Computed values

According to HSE06, a free-standing 2D crystal of In₃GaTe₄ (both in-plane lattice constants changed by -3%) (remark: doubtful) has a CBM depth below vacuum of 3.64 eV.
According to PET-OMat-S (machine-learned potential), Ti₂N₂O in Cmcm, no. 63 (pressurized to 4 GPa) has a cell volume per atom of 13.5 Å³/atom.
When unstrained KLaTiO4 (P4/nmm) is measured, a = 3.842, c = 13.47 Å (298 K, X-ray powder diffraction). According to PBEsol, Ruddlesden–Popper KLaTiO₄ (biaxially strained by -1% in the (001) plane) has a unit-cell parameter a of 3.780 Å, a lattice parameter c of 13.58 Å, a density ρ of 4.961 g/cm3, a nearest-neighbor distance averaged over all atoms of 2.107 Å, a shortest bond length from K to its first coordination sphere of 2.688 Å and a longest K–neighbour distance in the first coordination sphere of 2.773 Å.
According to AM05, CdPt₃ in Pm3̄m, no. 221 has a N(E) within ~0.2 eV of EF of 0.886 states/eV per atom and a ⟨vF⟩ of 4.451 10⁵ m/s.